Calculated properties

formula, space group, case, functional, remark, result, observed
Bi2MgTiO6 (bismuth magnesium titanate), P2_1/c, -, DFT-r2SCAN, -, volume 12 Å³/atom, -
wurtz-kesterite Ag2ZnSiS4, -, -, DFT-r2SCAN, -, shear modulus 20 GPa; Young's modulus 56 GPa, -
rock salt yttrium monotelluride, Fm-3m, -, DFT-r2SCAN, -, ratio of the second-greatest to the greatest of the three principal plasma energies 1; share of sunlight that a flat surface absorbs 42 %; transmittance of daylight through a film 10 nm thick 78 %; plasmonic quality −ε1/ε2 at 800 nm 2.23; reflectance at 800 nm 76 %; contrast of the reflectance between polarisations at 800 nm 0 points, -
α-cristobalite SiO2, P41212, -, evGW0 from r2SCAN, -, least direct gap by evGW0 9.99 eV, "SiO2 (P42/mnm): optical gap 8.75 eV (single crystal, 290 K, optical absorption threshold)"
Cr2SnSeO8, Cmmm, -, r2SCAN+U, -, volume 10 Å³/atom, -
BaMnO2I, Cmcm, -, r2SCAN+U, -, largest atomic moment 3.24 μB; magnetisation 0.00 T; lead of parallel spins over the best other order -39 meV per magnetic atom, -
In3Te2, R-3m, (01-15) surface, r2SCAN+rVV10, -, work function 4.3 eV, -
MnPt12In3, P4/mmm, -, DFT-r2SCAN, -, shear modulus 67 GPa; Young's modulus 181 GPa, -
La3Au3Sb4, I-43d, "temperature: 900, carriers: holes, doping: 19", strained cells' stresses (r2SCAN+rVV10), -, "longitudinal modulus, as AMSET was given it 139 GPa", -
Lu4Hf3O12, P-1, temperature: 300, DFT-r2SCAN, -, lattice thermal conductivity along c at 300 K by the Boltzmann equation in r2SCAN 4.91 W/(m K), -
Pr2MgGeO6, R-3, -, DFT-HSE06, 4f moments left out, magnetic moment 0.0 μB/atom, -
Y4TiN4, I4/m, -, DFT-r2SCAN, -, formation energy -1.6 eV/atom, -